Computed values

formula & symmetry & system & functional & remark & result & observed \\
\hline
SrCaAg2 & P4/mmm & - & DFT (PBEsol) & - & volume 26 Å³ per atom & - \\
Ba4SiGeTe8 & Pm & - & r2SCAN meta-GGA & - & volume 39 Å³ per atom & - \\
Be2CdZn2S5 & R3m & +2% biaxial strain in the (11-20) plane & r2SCAN meta-GGA & without LO-TO splitting & top zone-centre optical mode 611 1/cm & - \\
Ba$_2$GaNbO$_6$ & #225 & (111) plane strained biaxially by +3% & r2SCAN meta-GGA & - & volume 14 Å³ per atom & - \\
titanium (Ti) & #70 & - & HSE06 hybrid DFT & - & electronic density of states near the Fermi level (within about 0.2 eV) 1.046 states/eV per atom; mean Fermi speed 3.219 10⁵ m/s & - \\
LiNaZnS2 & C2/c & - & r2SCAN meta-GGA & - & volume 22 Å³ per atom & - \\
ordered Si$_{0.25}$Ge$_{0.75}$O$_2$ & #81 & (001) plane strained biaxially by -1.2% & HSE06 hybrid DFT & - & unit-cell parameter a 4.998 Å; lattice constant c 7.620 Å; mass per unit volume 3.262 g/cm³; mean nearest-neighbor separation 1.688 Å; minimum first-shell distance around Si 1.622 Å; longest Si–X distance (X = first-shell neighbor) 1.622 Å & - \\
Ca2Zr2PbGeO10 & P1 & - & EV93 & doubtful & hole effective mass m$_h$* harmonically averaged over directions 3.286 m0 & - \\
PdCoO$_2$ delafossite & - & at p = 7.5 GPa & r2SCAN meta-GGA & - & electronic density of states near the Fermi level (within about 0.2 eV) 0.113 states/eV per atom; direction-averaged ω$_p$ 3.912 eV; ħω_p,ab 4.789 eV; product of resistivity and electron mean free path, averaged over directions 22.82 10⁻¹⁶ Ω m²; ρ$_{0λ}$ within the basal plane 15.23 10⁻¹⁶ Ω m² & PdCoO2 (R-3m): plasma energy 4.13 eV (in the basal plane, at 295 K, from the optical conductivity, on a single crystal); PdCoO2 (R-3m) at ambient pressure: plasma energy 4.09 eV (single crystal, in the basal plane, Drude fit to the optical conductivity) \\
Ta$_4$WCr & #123 & - & MS1 & - & computed energy band gap 0.0 eV & - \\
ScAg$_2$Si$_2$ & #139 & - & DFT (PBEsol) & - & c$_{33}$ 194.3 GPa; c$_{44}$ 47.46 GPa; ν (Hill average) 0.340; isotropic aggregate V$_P$ 5.272 km s⁻¹; v$_t$ (polycrystal) 2.596 km s⁻¹; Θ$_D$ (elastic) 337.6 K & - \\
Ti2CO & P-3m1 & - & r2SCAN meta-GGA & - & computed energy band gap 0.0 eV & - \\